First-principles data

As1 Co2 Ni2 P1 [#74] | PBEsol | volume per atom 11 Å³/atom
Ge1 N2 Sr1 [#122] | RPA@r2SCAN | formation energy per atom -0.7 eV atom⁻¹
Ag1 Au2 In1 Sb1 [#156] | rVV10 | DOS near EF (about ±0.2 eV) 0.412 states/eV per atom
Pb3 Se4 Sr1 [#65] | PBEsol (remark: doubtful) | electron effective mass m* 0.13 m_0
S2 Te2 Ti1 W1 [#187] | LDA | maximum local spin moment 0.003 Bohr magnetons
Ga3PAs2 [P3m1] | r²SCAN | lowest q = 0 optical phonon frequency ν_opt (minus sign if imaginary) 60.70 cm-1 | average lattice thermal conductivity at 300 K 36.89 W/(m K) | lattice thermal conductivity perpendicular to the c axis at 300 K 38.58 W/(m K) | κL,c(300 K) 33.52 W/(m K) | mean phonon thermal conductivity κph at 300 K, excluding phonon-isotope scattering 37.81 W/(m K)
Au5 Pt1 [#65], -2.4% biaxial strain parallel to (100) | SevenNet-l3i5 (machine-learned potential) | E_strained − E_unstrained 6.111 meV atom⁻¹ | mean biaxial stress (tension positive) -2.566 GPa
HfZrSnC [P-3m1] | PBEsol | lowest q = 0 optical phonon frequency ν_opt (minus sign if imaginary) 61.78 cm-1 | phonon contribution to the c-axis resistivity at 300 K 30.00 μΩ cm
C2 Cd1 N4 Zn1 [#166], superlattice with 1/1 periodicity | HSE06 | theoretical VBM–CBM gap 3.5 eV
1T-vanadium disulfide, +2.4% [11-20] uniaxial strain | LDA (remark: doubtful) | lowest q = 0 optical phonon frequency ν_opt (minus sign if imaginary) 251.4 cm-1
Ga2 O5 Zn2 [#160], -3% biaxial strain parallel to (10-10) | HSE06 | theoretical VBM–CBM gap 3.1 eV
Ge1 S2 Se2 Si1 [#164] | vdW-DF2 (remark: without LO-TO splitting) | ω_max(Γ) 471 cm-1
S3 Se2 Te1 Ti3 [#146], under 1 GPa | vdW-DF-C09 | volume per atom 20 Å³/atom
Ba1 Ca1 Se4 Sr2 [#10], -2% [100] uniaxial strain | HSE06 | lowest q = 0 optical phonon frequency ν_opt (minus sign if imaginary) 63.40 cm-1
Ge3TiO8 [Pmmm] | PBEsol | volume per atom 10 Å³/atom
Ge4 Mo1 Ti6 W1 [#12] | PET-OMat-S (machine-learned potential) | bulk modulus B0 143 GPa
S5 Te1 Zn6 [#8], +1% [010] uniaxial strain | PBEsol | theoretical direct band gap 0.865 eV
Ge1 Hf1 O4 [#65] | r²SCAN | theoretical VBM–CBM gap 2.3 eV
In2AlAsSb2 [P3m1], +2% biaxial strain in the (0001) plane, other dimensions held | PET-OMat-S (machine-learned potential) (remark: without LO-TO splitting) | ω_max(Γ) 321 cm-1
alpha-hafnium, +0.5% biaxial strain parallel to (10-10) | HSEsol | theoretical VBM–CBM gap 0.0 eV [experiment: unstrained Hf (P63/mmc): band gap = 0 eV (a metal, no gap)]
Cu4 S4 Zr1 [#121], +0.8% biaxial strain parallel to (110) | HISS | theoretical direct band gap 3.351 eV
Bi1 Li1 O6 Ti2 [#99] | r²SCAN | volume per atom 13 Å³/atom
mercury(II) tungstate [#88] | r2SCAN+rVV10 | reciprocal of the direction-averaged inverse hole effective mass 2.113 m_0
Be1 Cd1 Se2 [#5] | AFQMC | cohesive energy 3.252 eV atom⁻¹
C1 N2 Nb3 Ti1 [#71] | HSE06 | theoretical VBM–CBM gap 0.0 eV
ZrSi2 [Cmcm], at 12 GPa | MS-PBEl | DOS near EF (about ±0.2 eV) 0.183 states/eV per atom
rock-salt lead sulphide | HSE06 | theoretical direct band gap 0.865 eV [experiment: smallest direct gap = 0.41 eV (rocksalt, 300 K)]
Ni1 O1 Zr3 [#63] | r2SCAN+rVV10 | volume per atom 16 Å³/atom
disilicon dinitride oxide [#36], -1.5% axial strain along [001] at fixed cross-section | PBEsol | E_strained − E_unstrained 2.754 meV atom⁻¹ | uniaxial stress (tension positive) -4.617 GPa
ScMnNiPt [F-43m], on the lattice of ScMnRhPt | r²SCAN | lowest q = 0 optical phonon frequency ν_opt (minus sign if imaginary) 106.1 cm-1
CaBi2SnO6 [R3], +1% uniaxial strain along [11-20] | WC | theoretical direct band gap 3.123 eV
YHf2N3 [P-3m1], -1% uniaxial strain along [0001] | LDA | DOS near EF (about ±0.2 eV) 0.252 states/eV per atom